GGA-PBEsol run on orthorhombic K2TeOF4 in Cmcm, under 1.5 GPa pressure finished: volume = 16.7 Å3/atom; vs observed: K2TeOF4 (Cmcm) at ambient pressure: volume = 17.95 Å³/atom (diffraction)
vdW-DF-C09 run on orthorhombic TiWO5 in Amm2, +2.4% biaxial strain parallel to (001), zero out-of-plane strain finished: strain energy = 27.14 meV atom⁻¹, mean in-plane stress σ∥ (positive = tensile) = 13.15 GPa